First-principles data

Task: estimate the DFT (r2SCAN) result for Ti3V2N5 in R-3m (at 10 GPa).
Answer: unit cell dimension a 2.935 Å, unit-cell parameter c 35.76 Å, density 5.891 g/cm3, mean distance to the closest neighbouring atom 2.066 Å, minimum distance from N to its nearest neighbors 2.054 Å and longest N bond length in the first coordination shell 2.097 Å

Task: estimate the EAM (force field) result for trigonal Co3Pd5Ni2 in P3m1.
Answer: Hill-averaged shear modulus GH 53.49 GPa, polycrystalline Young's modulus (Hill) 145.2 GPa, stiffness matrix element C11 258.7 GPa, stiffness matrix element C12 152.3 GPa, stiffness matrix element C13 112.8 GPa and stiffness matrix element C33 254.5 GPa

Task: estimate the r2SCAN+D3(BJ) result for orthorhombic CuSe2NbO7 in Cmcm.
Answer: density 4.895 g/cm3, mean distance to the closest neighbouring atom 1.800 Å, unit cell dimension a 10.83 Å, b 7.436 Å, unit-cell parameter c 7.186 Å and mean distance d_avg of the 4 nearest atoms from the Cu site 2.236 Å

Q: What does WC give for Y2TlP3 in P-6m2 (remark: doubtful: it includes the strain energy of another functional's geometry)?
A: The E_f is -0.81 eV per atom.

Q: What does hybrid DFT (HSE06) give for tetragonal SrAl2HfO6 in I-42m?
A: The calculated band gap is 4.85 eV.

Q: What does hybrid DFT (HSE06) give for Nd2CuO4 in I4/mmm (-0.75% biaxial strain in the (001) plane)?
A: The magnetic moment per atom is 0.79 μB per atom.

Task: estimate the DFT (r2SCAN) result for tetragonal SnHfO4 in P-42_1m.
Answer: cell volume per atom 12.4 A^3/atom

Q: What does MACE-MPA-0 (machine-learned potential) give for Ag3CuAl8 in C222?
A: The E_f is 0.01 eV per atom.

Task: estimate the DFT (PBEsol) result for rhombohedral Si3Ge3N8 in R3 (+1.5% uniaxial strain parallel to [0001]).
Answer: cell volume per atom 10.6 A^3/atom

Task: estimate the DFT (PBEsol) result for rhombohedral IrNiSi4 in R-3m (same cell size and shape as CoNiSi4).
Answer: electronic density of states near the Fermi level (within about 0.4 eV) 0.216 states/eV per atom

Task: estimate the DFT (PBE) result for tetragonal SrCaCu2O4 in I4/mmm (biaxially strained by +0.5% in the (001) plane).
Answer: unit cell dimension a 5.567 Å, unit-cell parameter c 6.682 Å, density 5.113 g/cm3, mean distance to the closest neighbouring atom 2.121 Å, minimum distance from O to its nearest neighbors 1.968 Å and longest O bond length in the first coordination shell 1.968 Å

Task: estimate the DFT (PBEsol) result for monoclinic CdZn3O4 in Cm (+2% axial strain along [100] at fixed cross-section).
Answer: calculated minimum direct energy gap 0.207 eV
In experiments on CdZn3O4 (alloy, P63mc), the band gap is 2.46 eV (film, near-band-edge luminescence).

Q: What does r2SCAN+rVV10 give for YGaP2 in P3m1 (on the lattice of InGaP2)?
A: The calculated band gap is 0.97 eV.

Task: estimate the DFT (PBE) result for B2 YZn in Pm-3m.
Answer: cell volume per atom 22.7 A^3/atom
When it is measured, the volume is 22.56 Å³/atom (diffraction).

Task: estimate the HSE06@PBE result for AlB7N8 in Cmm2 (-3% uniaxial strain along [001], other dimensions held).
Answer: calculated minimum direct energy gap 5.507 eV

Task: estimate the PBE+U result for monoclinic NiZnMn4O8 in C2/m.
Answer: E_f -1.73 eV per atom